Simulation summary

We ran PBE+U on EuO [Fm-3m, no. 225] (-1% uniaxial strain parallel to [111]) and found that its highest spin magnetic moment among all atomic sites is 6.846 μB. As measured, unstrained EuO (rock salt, Fm-3m) has an ordered moment of 6.9 μB (for Eu).
We ran WC on ordered Cd0.5Zn0.5Te [R3m, no. 160] (-3.6% (0001) biaxial strain) and found that its hole effective mass m_h* harmonically averaged over directions is 0.139 m₀.
When Ge2ZrHfO6 [P4/mmm, no. 123] is calculated with PBE, the theoretical minimum direct band gap is 1.420 eV.
When Ga2O3 [R-3] is calculated with MACE-MPA-0 (machine-learned potential), the ΔE (vs. C2/m phase) is 85.57 meV atom⁻¹.
When 1T-TiTe2 (+3% (0001) biaxial strain) is calculated with LDA, the minimum optical phonon frequency ω_min at the Γ point (imaginary modes negative) is 102.1 cm⁻¹.
When ordered WSe0.5Te1.5 [P-3m1, no. 164] (at 4 gigapascals) is calculated with PBE+D3(BJ), the V/N is 22 A^3/atom.
When TiTaNb2N4 [P4/mmm, no. 123] (at 1.5 gigapascals) is calculated with optB86b-vdW, the theoretical E_gap is 0.0 eV.
We ran r²SCAN on ZrTiWSi6 [P2, no. 3] and found that its average DOS within approximately ±0.2 eV of the Fermi level is 0.236 states/eV per atom.
We ran PET-OMat-S (machine-learned potential) on WP2 [C2/m, no. 12] (+1% (100) biaxial strain) and found that its V/N is 15 A^3/atom. Experiment gives unstrained WP2 (C2/m) a volume of 14.60 Å³/atom (diffraction).
We ran PBE+D3(BJ) on ordered Sn0.5Ge0.5Se2 [P2/m, no. 10] (-1.5% (100) biaxial strain) and found that its distance from Ge to its farthest first-shell neighbor is 2.589 Å and its strain perpendicular to the (100) plane is 2.024 %.
We ran PBE on L10 CoPd (spins antiparallel between neighbouring (001) planes) and found that its unit-cell parameter a is 2.699 Å, its unit-cell edge length c is 3.671 Å, its theoretical density is 10.27 g/cm3 and its avg. NN distance r_NN is 2.648 Å.
When W2Mo2Se3Te5 [P3m1, no. 156] (+2% [0001] uniaxial strain, lateral dimensions fixed) is calculated with GLLB-SC, the hole effective mass m_h* harmonically averaged over directions is 0.717 m₀.
When Hf2Zr3Se10 [C2/m] (-0.75% uniaxial strain along [010]) is calculated with PBE, the V/N is 22 A^3/atom.
We ran PET-OMat-S (machine-learned potential) on ordered MnSe0.5Te0.5 [P-4m2, no. 115] (remark: not the ground state) and found that its Voigt–Reuss–Hill shear modulus is 11.57 GPa, its E_VRH is 31.13 GPa, its stiffness matrix element C11 is 52.41 GPa, its stiffness matrix element C12 is 16.75 GPa, its stiffness matrix element C13 is 29.84 GPa and its stiffness matrix element C33 is 43.33 GPa.
When Mo2SSe2Te [P3m1, no. 156] (+6.75% shear, axes [11-20] and [0001]) is calculated with LDA (remark: without LO-TO splitting), the maximum zone-center phonon frequency (no LO-TO splitting) is 433 cm⁻¹.
We ran MACE-MPA-0 (machine-learned potential) on Ni3SO6 [R3] (+0.75% biaxial strain in the (0001) plane) (remark: not the ground state) and found that its V/N is 9 A^3/atom.